1. Co₃Ag in Pm-3m: RPBE magnetization M 1.32 μB per atom
2. isoferroplatinum (Pt₃Fe): DFT (r2SCAN) (remark: not the ground state) magnetization M 1.18 μB per atom [measured: Fe0.25Pt0.75 (alloy, Fm-3m): saturation moment per atom 0.94 μB (4.2 K, magnetization)]
3. AlVTe₄ in P2/m: PBE+D3(BJ) magnetization M 0.15 μB per atom
4. Fe₄Co₂NiPd in Pmma: MS2 magnetization M 1.93 μB per atom
5. CoCuAl in F-43m, (110)-oriented surface, 9.8 Å thick film: DFT-PBE (remark: doubtful: the cells may differ in a second way, such as a distortion that only some of them made, so their differences needn't come from the stated change) magnetization M 0.34 μB per atom
6. 2H-VTe2 in P63/mmc, sheet, 1 layer: rev-vdW-DF2 magnetization M 0.33 μB per atom
7. β-Mn₂V₂O₇ in C2/m, (110)-oriented surface, 15.3 Å thick film: DFT (r2SCAN) magnetization M 0.91 μB per atom
8. Mn₂Sb in P4/nmm, (100)-oriented surface, 7.7 Å thick film: DFT-PBEsol (remark: not the ground state) magnetization M 1.84 μB per atom
9. CuMnAs in P4/nmm, (100)-oriented surface, 3.5 Å thick film: DFT-PBE (remark: not the ground state) magnetization M 1.10 μB per atom
10. Ge₂MoCrTe₆ in R3, nanosheet, 2 ML: DFT-PBE magnetization M 0.56 μB per atom
11. L10 CoPt, (110)-oriented surface, 7.5 Å thick film: DFT-PBEsol magnetization M 1.14 μB per atom
12. Co in Fm-3m: DFT (LDA) magnetization M 1.61 μB per atom [measured: saturation moment per atom 1.7 μB (close-packed cubic)]
13. B20 MnSi, (001)-oriented surface, 8.9 Å thick film: DFT-PBEsol magnetization M 0.73 μB per atom
14. α-Fe₂O₃, (0001)-oriented surface, 8.8 Å thick film: DFT (r2SCAN) (remark: doubtful: the cells may be in different spin or electronic states, so their differences needn't come from the stated change) magnetization M 1.60 μB per atom
15. Mn2CoO3 in Immm, (001) surface, 13.4 Å film: DFT-PBEsol magnetization M 1.95 μB per atom
16. Fe₃CoPtNi in Amm2, (010)-oriented surface, 3.7 Å thick film: DFT (r2SCAN) magnetization M 2.07 μB per atom
17. FeCo₂Ni in P4/mmm: DFT (LDA) magnetization M 1.54 μB per atom
18. NiFe, (110) film, about 10 Å thick, with Mn for the outermost Fe: DFT-PBE magnetization M 1.82 μB per atom
19. CoSi2, (111) film, about 12 Å thick, with W for the outermost Si: DFT-PBEsol magnetization M 0.06 μB per atom
20. α-TiCl₃ in R-3, nanosheet, 2 ML: DFT (LDA) magnetization M 0.25 μB per atom
21. RuNiCu₃ in I4mm, (110)-oriented surface, 3.6 Å thick film: DFT-PBEsol (remark: doubtful) magnetization M 0.19 μB per atom
22. beta-FeB in Pnma, (010)-oriented surface, 8.8 Å thick film: DFT-PBE magnetization M 0.65 μB per atom
23. CoFe in Cmmm, (100)-oriented surface, 6.9 Å thick film: DFT-PBEsol magnetization M 2.27 μB per atom
24. CoNi₅Cu₂ in Pm: DFT-PBEsol magnetization M 0.56 μB per atom